{"formula": "rhombohedral Ti4C3P", "sg": "No. 166", "xc": "DFT-r2SCAN", "ρλ along the worst axis [×10⁻¹⁶ Ω m²]": 252}
{"formula": "triclinic C14H28CuN2O12S2", "sg": "No. 2", "xc": "r²SCAN+rVV10", "elastic shear modulus [GPa]": 7.1, "modulus of elasticity [GPa]": 18.9, "Poisson coefficient": 0.33, "mass density [g/cc]": 1.69, "B [GPa]": 17.6, "universal anisotropy factor A_U": 2.5}
{"formula": "orthorhombic La2RhPdGe4", "sg": "No. 38", "xc": "DFT-r2SCAN", "palladium 4d occupation number per atom": 9.2, "centroid of the occupied Pd 4d PDOS (E_F = 0) [eV]": -3.88, "germanium 4s occupation number per atom": 1.4, "centroid of the occupied Ge 4s PDOS (E_F = 0) [eV]": -8.78, "germanium 4p occupation number per atom": 2.7, "centroid of the occupied Ge 4p PDOS (E_F = 0) [eV]": -2.98}
{"formula": "tetragonal Pd3CuAl2", "sg": "No. 123", "xc": "DFT-r2SCAN", "theoretical bandgap [eV]": 0.00}
{"formula": "monoclinic CaLaPd", "sg": "No. 14", "xc": "DFT-r2SCAN", "plasma energy ħω_p [eV]": 2.44, "rms band velocity at the Fermi level [×10⁵ m/s]": 2.91, "resistivity–mean free path product (ρλ) [×10⁻¹⁶ Ω m²]": 25.3, "min. plasma freq. [eV]": 2.25, "maximum plasma energy ħω_p [eV]": 2.56, "ρλ product along the best axis [×10⁻¹⁶ Ω m²]": 23.5}
{"formula": "orthorhombic Ca3Cd2In", "sg": "No. 65", "xc": "DFT-r2SCAN", "principal component of the electric field gradient at the cadmium site [×10²¹ V/m²]": -1.94, "Cd quadrupolar asymmetry parameter η_Q": 0.22, "principal component of the electric field gradient at the indium site [×10²¹ V/m²]": 2.97, "In quadrupolar asymmetry parameter η_Q": 0.03, "abs(C_Q) for In [MHz]": 55.4, "frequency of the uppermost In NQR line [MHz]": 9.24}
{"formula": "monoclinic KSbPo2", "sg": "No. 15", "xc": "r²SCAN+rVV10", "mean atoms-in-molecules (AIM) charge on K [e]": 0.77, "mean atoms-in-molecules (AIM) charge on Sb [e]": 0.35, "mean atoms-in-molecules (AIM) charge on Po [e]": -0.56}
{"formula": "SnP15", "sg": "P-1", "xc": "r²SCAN+rVV10", "mean atoms-in-molecules (AIM) charge on Sn [e]": 0.74, "mean atoms-in-molecules (AIM) charge on P [e]": -0.05}
{"formula": "monoclinic NaAg2ICl8", "sg": "No. 10", "xc": "DFT-HSE06", "size of the largest magnetic moment inside any silver atomic sphere [μ_B]": 0.41, "size of the largest magnetic moment inside any chlorine atomic sphere [μ_B]": 0.26}
{"formula": "HfZrNi", "sg": "Fmmm", "xc": "DFT-r2SCAN", "electronic DOS at the Fermi energy [per eV per atom]": 0.76}
{"formula": "monoclinic Sr3CaNp2N6", "sg": "No. 12", "xc": "DFT-HSE06", "theoretical min. direct gap [eV]": 1.93}
{"formula": "orthorhombic Pb3O2(SO3)", "sg": "No. 36", "xc": "r²SCAN+rVV10", "m*_e (∥ layers) [m_0]": 1.4, "electron density-of-states effective mass [m_0]": 1.4, "300 K effective density of conduction-band states N_C [cm⁻³]": 4.3e+19, "splitting between the lowest and second-lowest conduction bands [eV]": 0.00, "hole mass [m_0]": 4.1, "in-plane hole effective mass m*_h,∥ [m_0]": 2.9}
{"formula": "tetragonal RaTe2", "sg": "No. 140", "xc": "r²SCAN+rVV10", "theoretical min. direct gap [eV]": 1.47, "theoretical band-gap energy (incl. SOC) [eV]": 0.79}
{"formula": "monoclinic RbZnIBr2", "sg": "No. 11", "xc": "DFT-HSE06", "theoretical bandgap [eV]": 4.68}
{"formula": "rhombohedral Na3Ag3HgCl8", "sg": "No. 166", "xc": "DFT-r2SCAN", "average QTAIM atomic volume of Na [Å³]": 9.2, "average QTAIM atomic volume of Ag [Å³]": 19.7, "average QTAIM atomic volume of Hg [Å³]": 19.4, "average QTAIM atomic volume of Cl [Å³]": 29.8}
{"formula": "GaSb4F13", "sg": "I-4", "xc": "r²SCAN shifted to the HSE06 gap", "ordinary refractive index at 589 nm": 1.73, "refractive index for 589 nm light polarised parallel to the c-axis": 1.77}
{"formula": "LaSBr", "sg": "P21/c", "xc": "r²SCAN+rVV10", "average QTAIM atomic volume of La [Å³]": 21.4, "average QTAIM atomic volume of S [Å³]": 29.8, "average QTAIM atomic volume of Br [Å³]": 37.0}
{"formula": "rhombohedral Gd2Co7", "xc": "DFT-r2SCAN", "real permittivity ε′ at 633 nm": -1.3, "ε″(633 nm)": 25}
{"formula": "rhombohedral Na3RhPu3S8", "sg": "No. 166", "xc": "DFT-r2SCAN", "Rh–S nearest-neighbor distance [Å]": 2.46, "Pu–S nearest-neighbor distance [Å]": 2.75, "Na–S nearest-neighbor distance [Å]": 2.87}
{"formula": "tetragonal BaMg2Ag2", "sg": "No. 139", "xc": "DFT-r2SCAN", "volume [A^3/atom]": 26.6}
{"formula": "Hf2MnRh", "sg": "P4/mmm", "xc": "DFT-r2SCAN", "D(E_F) with spin-orbit interaction [per eV per atom]": 0.31, "E_coh with spin-orbit coupling [eV per atom]": 5.63}
{"formula": "orthorhombic Ca3Co2Ga9", "sg": "No. 71", "xc": "DFT-r2SCAN", "volume [A^3/atom]": 17.8}
{"formula": "FeAu4", "sg": "I4/mmm", "xc": "DFT-r2SCAN", "magnetic polarization J [T]": 0.45, "electron spin polarisation at ε_F [%]": -36, "experimental value": "FeAu4 (alloy, Fm-3m): saturation moment per atom 0.52 μB (saturation magnetisation at 5 K)"}
{"formula": "Sr4Nb3O10", "sg": "I4/mmm", "xc": "DFT-r2SCAN", "E_f [eV per atom]": -3.08}
{"formula": "Ru4Rh4Pt", "sg": "I4/mmm", "xc": "DFT-r2SCAN", "elastic shear modulus [GPa]": 183, "modulus of elasticity [GPa]": 457, "Poisson coefficient": 0.25, "mass density [g/cc]": 13.5, "B [GPa]": 302, "universal anisotropy factor A_U": 0.21}
{"formula": "orthorhombic Ba6AsS4", "sg": "No. 63", "xc": "r²SCAN+rVV10", "stiffness matrix element C11 [GPa]": 70.5, "stiffness matrix element C12 [GPa]": 28.0, "stiffness matrix element C13 [GPa]": 20.3, "stiffness matrix element C22 [GPa]": 56.3, "stiffness matrix element C23 [GPa]": 25.2, "stiffness matrix element C33 [GPa]": 57.9}
{"formula": "orthorhombic MgZr3PdPt2Al2", "sg": "No. 38", "xc": "DFT-r2SCAN", "volume [A^3/atom]": 18.1}
{"formula": "orthorhombic Cr2MnAl", "sg": "No. 71", "xc": "DFT-r2SCAN", "volume-normalised absorption cross-section of a small spherical particle in water over 400–700 nm [μm²/μm³]": 11, "volume-normalised absorption cross-section of a small spherical particle in water over 700–1350 nm [μm²/μm³]": 4.7}
{"formula": "monoclinic TlPu(AsO4)2", "sg": "No. 12", "xc": "r²SCAN shifted to the HSE06 gap", "theoretical absorption onset relative to the band gap [eV]": 0.12, "energy at which direct absorption first reaches 10 per micrometre [eV]": 2.98, "optical absorption coefficient for vertical transitions at a wavelength of 589 nm [per μm]": 1.2, "ideal PCE at 0.5 μm absorber thickness (direct transitions only) [%]": 19.6}
{"formula": "triclinic C14H24F4N4Ti", "sg": "No. 2", "xc": "r²SCAN+rVV10", "electron density-of-states effective mass [m_0]": 22, "300 K effective density of conduction-band states N_C [cm⁻³]": 2.6e+21, "splitting between the lowest and second-lowest conduction bands [eV]": 0.05, "hole mass [m_0]": 7.2, "valence band DOS mass [m_0]": 10, "valence-band effective DOS at 300 K [cm⁻³]": 7.9e+20}
{"formula": "monoclinic La3Zn2Si4", "sg": "No. 12", "xc": "DFT-r2SCAN", "principal component of the electric field gradient at the zinc site [×10²¹ V/m²]": 2.41, "Zn quadrupolar asymmetry parameter η_Q": 0.43, "abs(C_Q) for Zn [MHz]": 7.10, "frequency of the uppermost Zn NQR line [MHz]": 2.06}
{"formula": "Y3CoAl3Si2", "sg": "P-62m", "xc": "DFT-r2SCAN", "plasma energy ħω_p [eV]": 2.77, "rms band velocity at the Fermi level [×10⁵ m/s]": 4.59, "resistivity–mean free path product (ρλ) [×10⁻¹⁶ Ω m²]": 30.5, "min. plasma freq. [eV]": 2.56, "maximum plasma energy ħω_p [eV]": 3.16, "ρλ product along the best axis [×10⁻¹⁶ Ω m²]": 22.3}